Task: estimate the DFT-LDA result for Mo$_{6}$Nb$_{2}$C$_{3}$N$_{5}$ (P3m1).
Answer: D(E) averaged from about 0.4 eV below to about 0.4 eV above E$_{F}$ 0.335 states/eV per atom

Task: estimate the DFT-LDA result for Cd at the Cu position (CdCu) in Sn$_{4}$CuPd (Fmmm) (1 in 4).
Answer: D(E) averaged from about 0.4 eV below to about 0.4 eV above E$_{F}$ 0.405 states/eV per atom

Task: estimate the DD-RSH-CAM result for PdK$_{2}$S$_{2}$ (Cmc2$_{1}$).
Answer: calculated max. energy gap near E$_{F}$ 3.229 eV and calculated highest occupied to lowest unoccupied eigenvalue gap 3.229 eV

Q: What does r²SCAN+D3(BJ) give for ZnIn2Se4 (P3m1)?
A: The average electron effective mass is 0.08 m_e.

Q: What does HSE06 hybrid DFT give for the Ti$_{5}$Te$_{4}$(110) surface (I4/m) (14.3 Å film)?
A: The calculated energy band gap is 0.00 eV.

Task: estimate the LAK result for Cs2MgSnTe4 (I-42m).
Answer: calculated E$_{g}$ (direct) 2.004 eV

Task: estimate the DD-RSH-CAM result for ε-InSe (P-6m2).
Answer: calculated max. energy gap near E$_{F}$ 1.409 eV and calculated highest occupied to lowest unoccupied eigenvalue gap 1.409 eV
When it is measured, the band gap is 1.31 eV (4 K, near-band-edge photoluminescence peak).

Q: What does HSE06 hybrid DFT give for a neutral vacant Ta site (VTa) (next to 8 Ta) in Ta$_{5}$Ti$_{2}$ (I4/mmm) (35-atom cell, Ta-rich) (remark: doubtful: it includes the strain energy of another functional's geometry)?
A: The ΔE$_{f}$ is 2.54 eV.

Task: estimate the rSCAN result for B$_{2}$PSb (R3m) (remark: doubtful: it includes the strain energy of another functional's geometry).
Answer: E$_{form}$ 0.09 eV atom⁻¹

Q: What does SevenNet-0 (machine-learned potential) give for F at the O position (FO) (site 7 of 8) in TiHfGe$_{2}$O$_{8}$ (Pm) (1 in 32)?
A: The ΔE$_{sub}$ is -0.55 eV.

Task: estimate the PET-OMat-S (machine-learned potential) result for a neutral vacant Mg site (VMg) in C15b Ni$_{4}$PrMg (24-atom cell, from the pure elements).
Answer: ΔE$_{f}$ 1.09 eV

Task: estimate the GGA-PBEsol result for Au$_{2}$CaSr$_{3}$O$_{4}$Cl$_{2}$ (Pm).
Answer: volume per atom 20.8 A^3/atom